Computed values

Calculations on ordered Ga₀.₇₅Al₀.₂₅As (space group P3m1) with MN12-SX yield a calculated width of the largest electronic gap close to EF of 1.417 eV and a calculated ε(lowest unoccupied) − ε(highest occupied) of 1.417 eV. Experimentally, Ga0.75Al0.25As (alloy, F-43m) has a band gap of 1.81 eV (film, 300 K, direct, reflectivity).
With hybrid DFT (HSE06), we obtain for a gallium-for-cadmium substitution (site 1 of 2) in ordered Cd₀.₂₅Hg₀.₃₇₅Zn₀.₃₇₅S (space group P4̄) (substituted fraction x = 1/4) a calculated width of the largest electronic gap close to EF of 1.595 eV and a calculated ε(lowest unoccupied) − ε(highest occupied) of 0.000 eV.
With B3LYP+SOC, we obtain for ordered Cd₀.₄Hg₀.₂Zn₀.₄S (space group Cm) a calculated width of the largest electronic gap close to EF of 2.216 eV and a calculated ε(lowest unoccupied) − ε(highest occupied) of 2.216 eV.
Calculations on a neutral chlorine vacancy defect (3-fold site) in PbCl2-type europium dichloride (cell size N_atoms = 24) with DFT (r2SCAN) yield a calculated width of the largest electronic gap close to EF of 0.956 eV and a calculated ε(lowest unoccupied) − ε(highest occupied) of 0.956 eV.
Calculations on a silver-for-magnesium substitution (site 3 of 3) in ordered Mg₀.₆₂₅Zn₀.₃₇₅O (space group P2/m) (substituted fraction x = 1/10) with PBE0 (remark: doubtful) yield a calculated width of the largest electronic gap close to EF of 1.861 eV.
Calculations on a sulfur-for-chlorine substitution in Cl2 I2 Zr1 (space group P2/c) (substituted fraction x = 1/12) with HSE06+D3(BJ) yield a calculated width of the largest electronic gap close to EF of 1.474 eV, a calculated ε(lowest unoccupied) − ε(highest occupied) of 1.348 eV, a total spin moment ms of the cell of 1 Bohr magnetons and a maximum spin magnetic moment on a single atom of 0.401 Bohr magnetons.
Calculations on Ag1 P1 S4 (space group P1̄) with rev-vdW-DF2 yield a calculated width of the largest electronic gap close to EF of 0.492 eV and a calculated ε(lowest unoccupied) − ε(highest occupied) of 0.492 eV.
Calculations on a selenium-for-bromine substitution (5-fold site) in Br4 Li2 Mn1 (space group Cmmm) (substituted fraction x = 1/16) with MS-PBEl yield a calculated width of the largest electronic gap close to EF of 1.466 eV and a calculated ε(lowest unoccupied) − ε(highest occupied) of 0.793 eV.
With HSE06+D3(BJ), we obtain for As substituting for Te in tetradymite (Bi2Te2S) (space group R-3m) (1 in 14) a calculated width of the largest electronic gap close to EF of 0.380 eV and a calculated ε(lowest unoccupied) − ε(highest occupied) of 0.000 eV. Measurements on undoped Bi2Te2S (R-3m) find a band gap of 0.22 eV (polycrystal, from the Seebeck coefficient against temperature).
Calculations on Al2 As5 B4 P1 (space group Cm) with hybrid DFT (HSE06) yield a calculated width of the largest electronic gap close to EF of 1.210 eV and a calculated ε(lowest unoccupied) − ε(highest occupied) of 1.210 eV.
With hybrid DFT (HSE06), we obtain for a manganese-for-calcium substitution in lime (calcia) (substituted fraction x = 1/16) a calculated width of the largest electronic gap close to EF of 4.256 eV, a calculated ε(lowest unoccupied) − ε(highest occupied) of 4.256 eV, a total spin moment ms of the cell of 5 Bohr magnetons and a maximum spin magnetic moment on a single atom of 4.577 Bohr magnetons. As measured, undoped CaO (Fm-3m) has a band gap of 7.0 eV.
With DFT (PBEsol), we obtain for a two-dimensional (2D) nanosheet of Sb1 Se3 Si1 a calculated width of the largest electronic gap close to EF of 1.089 eV and a calculated ε(lowest unoccupied) − ε(highest occupied) of 1.089 eV.
Calculations on Sb substituting for As in AsP3 (space group R3) (1 in 18) with r2SCAN0 yield a calculated width of the largest electronic gap close to EF of 2.466 eV and a calculated ε(lowest unoccupied) − ε(highest occupied) of 2.466 eV.
With HLE17, we obtain for a neutral indium vacancy defect in In1 S6 Sb3 (space group Cmc2₁) (cell size N_atoms = 40) a calculated width of the largest electronic gap close to EF of 1.458 eV and a calculated ε(lowest unoccupied) − ε(highest occupied) of 0.000 eV.
Calculations on an oxygen-for-bromine substitution in a sheet of Br1 Rh1 Te1 (substituted fraction x = 1/12) with HISS yield a calculated width of the largest electronic gap close to EF of 2.082 eV, a calculated ε(lowest unoccupied) − ε(highest occupied) of 2.082 eV, a total spin moment ms of the cell of 1 Bohr magnetons and a maximum spin magnetic moment on a single atom of 0.695 Bohr magnetons.
With DFT (r2SCAN), we obtain for a silver-for-copper substitution in Cu1 Li5 O4 (space group C2/m) (substituted fraction x = 1/7) a calculated width of the largest electronic gap close to EF of 1.413 eV and a calculated ε(lowest unoccupied) − ε(highest occupied) of 1.413 eV.